First-principles data

compound & symmetry & measured & theory & remark & result \\
\hline
triclinic C16H8S4Se4 & P-1 & - & r2SCAN+rVV10 & - & compression modulus 12 GPa \\
Pd9AuIn2 & P4/mmm & - & r2SCAN & - & ρλ along the worst axis 14.0 ×10⁻¹⁶ Ω m² \\
orthorhombic SrSn2S4 & Pnma & - & r2SCAN+rVV10 & - & effective mass of holes in the a direction 1.2 m₀; mh* along b 2.5 m₀; hole effective mass along c 2.7 m₀ \\
cubic Lu2HgS4 & Fd-3m & - & r2SCAN + spin-orbit coupling & - & spin-orbit splitting energy Δ0 of the valence band 0.069 eV; valence-band spin splitting 0.00 meV; VB spin-splitting coefficient α 0.00 eV Å; conduction-electron spin splitting 0.00 meV; CB spin-splitting coefficient α 0.00 eV Å \\
NbMo7 & P4/mmm & - & r2SCAN & - & CIELAB lightness 82; a* value 0.00; color parameter b* 0.00; colour coordinate C* (CIELAB) 0.00 \\
rhombohedral Ca2NF & R-3m & - & r2SCAN shifted to the HSE06 gap & - & static refractive index n(0) 2.01; high-frequency dielectric constant ε∞ 4.03; real refractive index (589 nm) 2.10; long-wavelength Δn 0.002; 589 nm birefringence 0.008; Abbe number (νd) 13 \\
monoclinic Ba2LaIn2Bi4 & C2/m & - & r2SCAN+rVV10 & - & 5p-projected electron count per Ba site in the occupied bands 6.0; barium 5p band centre (filled states only, Fermi level at zero) -14.70 eV; 5d-projected electron count per La site in the occupied bands 2.0; 4f-projected electron count per La site in the occupied bands 0.2; lanthanum 4f band centre (filled states only, Fermi level at zero) -1.46 eV; 5s-projected electron count per In site in the occupied bands 1.3 \\
monoclinic PdAg2Sn4 & C2/m & - & r2SCAN & - & C11 122 GPa; C12 53.2 GPa; C13 51.2 GPa; C22 108 GPa; C23 68.1 GPa; C33 107 GPa \\
monoclinic La4IrAsS2 & P2/m & - & r2SCAN+rVV10 & - & ρλ along the worst axis 36.0 ×10⁻¹⁶ Ω m² \\
rhombohedral Sb & - & - & r2SCAN+rVV10 & - & unscreened free-electron (Drude) plasma energy 2.17 eV; unscreened plasma energy (minimum over polarisation directions) 1.75 eV; lowest plasmon frequency 16.04 eV; quasi-static Q_LSPR (−ε1/ε2) at 633 nm 0.17; fraction of incident sunlight absorbed by an opaque specimen 28 %; luminous transmittance of a 10 nm thick film 8 % \\
tetragonal Sr2CaMg & P4mm & - & r2SCAN & - & G-modulus 9.5 GPa; Young modulus 23.9 GPa; Poisson's ratio ν 0.26; crystal density 2.28 g/cm^3; bulk modulus of elasticity 16.7 GPa; universal anisotropic index 1.0 \\
tetragonal Ca2ZnN2 & I4/mmm & smallest direct gap = 1.9 eV (crystalline Ca2ZnN2, powder), band gap = 1.6 eV (crystalline Ca2ZnN2, powder) & GW (G₀W₀@r2SCAN) & - & calculated lowest direct bandgap 2.30 eV; VBM quasiparticle weight Z 0.73; quasiparticle renormalization factor Z at the CBM 0.79; calculated E_gap with SO coupling 1.88 eV; calculated smallest direct gap including spin–orbit coupling (SOC) 2.28 eV \\
orthorhombic BaRh2Zn3 & Cmcm & - & r2SCAN & - & imaginary part of the dielectric constant due to interband transitions at 0.5 eV 60; imaginary part of the dielectric constant due to interband transitions at 0.75 eV 47; imaginary part of the dielectric constant due to interband transitions at 1 eV 44; imaginary part of the dielectric constant due to interband transitions at 1.25 eV 31; imaginary part of the dielectric constant due to interband transitions at 1.5 eV 27; imaginary part of the dielectric constant due to interband transitions at 2 eV 16 \\
trigonal La3PtGa5O14 & P321 & - & r2SCAN & - & compression modulus 143 GPa \\
trigonal LaScNi2Si2 & P-3m1 & - & r2SCAN & - & average interband ε₂ between 800 and 2500 nm 19 \\
tetragonal Hf2BiSb & P4mm & - & r2SCAN & - & unscreened free-electron (Drude) plasma energy 4.33 eV; unscreened plasma energy (minimum over polarisation directions) 3.71 eV; lowest plasmon frequency 16.94 eV; fraction of incident sunlight absorbed by an opaque specimen 50 %; luminous transmittance of a 10 nm thick film 27 %; spectral extent of optical hyperbolicity 0.00 eV \\
monoclinic Pd8B2As & C2/m & - & r2SCAN & - & As quadrupolar coupling constant CQ (absolute value) 24.2 MHz; As NQR frequency ν_NQR (highest line) 12.5 MHz \\
monoclinic Rb2SrCeTe4 & P2/m & - & r2SCAN+rVV10 shifted to the HSE06 gap & - & static refractive index n(0) 2.47; high-frequency dielectric constant ε∞ 6.09; real refractive index (589 nm) 2.94; long-wavelength Δn 0.253; 589 nm birefringence 0.445; direct absorption onset at α = 1 μm⁻¹ 1.59 eV \\
Na2Hf2SnSe6 & C2/m & - & r2SCAN+rVV10 & - & formation enthalpy -1.32 eV per atom \\
double perovskite NaHoNiWO6 & - & - & HSE06 & 4f levels left out & calculated energy band gap 4.35 eV \\
trigonal CaScPuO6 & P-31c & - & r2SCAN shifted to the HSE06 gap & - & static refractive index n(0) 2.16; high-frequency dielectric constant ε∞ 4.65; real refractive index (589 nm) 2.26; long-wavelength Δn 0.206; 589 nm birefringence 0.238; Abbe number (νd) 13 \\
Ga2Se2S & Cc & - & r2SCAN & - & G-modulus 25.1 GPa; Young modulus 61.2 GPa; Poisson's ratio ν 0.22; crystal density 4.56 g/cm^3; bulk modulus of elasticity 35.1 GPa; universal anisotropic index 0.42 \\
trigonal KAgCrBr6 & P312 & - & r2SCAN+U+rVV10 & - & formation enthalpy -0.93 eV per atom \\
vacancy-ordered double perovskite Cs2TiCl6 & - & Cs2TiCl6 (Fm-3m): optical gap = 2.54 eV (film, optical absorption onset) & r2SCAN + spin-orbit coupling & - & r2SCAN gap with SOC 2.51 eV \\